Simulation summary

calcite-type InBO<sub>3</sub> (space group R-3c); DFT (PBEsol); volume 10.5 Å³ per atom [expt.: volume 10.36 Å³/atom (296 K, diffraction)]
SnVSe<sub>4</sub> (space group P2/m); PBE+D3(BJ); volume 22.4 Å³ per atom